DFT results

Measurements on Rb2NaBiF6 (Fm-3m) find a volume of 18.24 Å³/atom (diffraction). LDA gives Rb2NaBiF6 [P21/c] (compare: mixture) a DFT-LDA atomic volume of 16.84 Å³/atom and a LDA-calculated formation enthalpy ΔH_f at 0 K of -2.815 eV atom⁻¹.
LDA predicts that Ti7Ge2N10 [P-3m1] (compare: mixture) has a DFT-LDA atomic volume of 9.76 Å³/atom and a LDA-calculated formation enthalpy ΔH_f at 0 K of -1.642 eV atom⁻¹.
LDA predicts that InWO4 [Pnma] (compare: mixture) has a DFT-LDA atomic volume of 13.69 Å³/atom and a LDA-calculated formation enthalpy ΔH_f at 0 K of -2.082 eV atom⁻¹.
LDA predicts that Sc2TcCu [Fm-3m] (compare: elements) has a DFT-LDA atomic volume of 15.71 Å³/atom and a LDA-calculated formation enthalpy ΔH_f at 0 K of -0.261 eV atom⁻¹.
LDA gives BaGa3AlThN6 [P1] (compare: mixture) a DFT-LDA atomic volume of 13.52 Å³/atom and a LDA-calculated formation enthalpy ΔH_f at 0 K of -1.062 eV atom⁻¹.
LDA gives CsRbHfWB2O9 [P21] (compare: mixture) a DFT-LDA atomic volume of 16.84 Å³/atom and a LDA-calculated formation enthalpy ΔH_f at 0 K of -2.775 eV atom⁻¹.
LDA gives Li2AuTaTe4 [P-42m] (compare: mixture) a DFT-LDA atomic volume of 30.21 Å³/atom and a LDA-calculated formation enthalpy ΔH_f at 0 K of -0.452 eV atom⁻¹.
LDA gives Dy6MgSc2HfS14 [P2/m] (compare: mixture) (remark: 4f levels left out) a DFT-LDA atomic volume of 19.86 Å³/atom and a LDA-calculated formation enthalpy ΔH_f at 0 K of -2.056 eV atom⁻¹.
LDA predicts that Mg4W3Mo3O16 [P3m1] (compare: mixture) has a DFT-LDA atomic volume of 10.65 Å³/atom and a LDA-calculated formation enthalpy ΔH_f at 0 K of -2.577 eV atom⁻¹.
LDA predicts that NaLi2Sn [Fm-3m] (compare: mixture) has a DFT-LDA atomic volume of 18.92 Å³/atom and a LDA-calculated formation enthalpy ΔH_f at 0 K of -0.350 eV atom⁻¹.
When In3S4 (Fd-3m) is measured, the volume is 22.02 Å³/atom (diffraction). LDA predicts that In3S4 [Fd-3m] (compare: mixture) has a DFT-LDA atomic volume of 23.01 Å³/atom and a LDA-calculated formation enthalpy ΔH_f at 0 K of -0.541 eV atom⁻¹.
LDA gives SrMg3Cd2 [P6/mmm] (compare: mixture) a DFT-LDA atomic volume of 24.29 Å³/atom and a LDA-calculated formation enthalpy ΔH_f at 0 K of -0.206 eV atom⁻¹.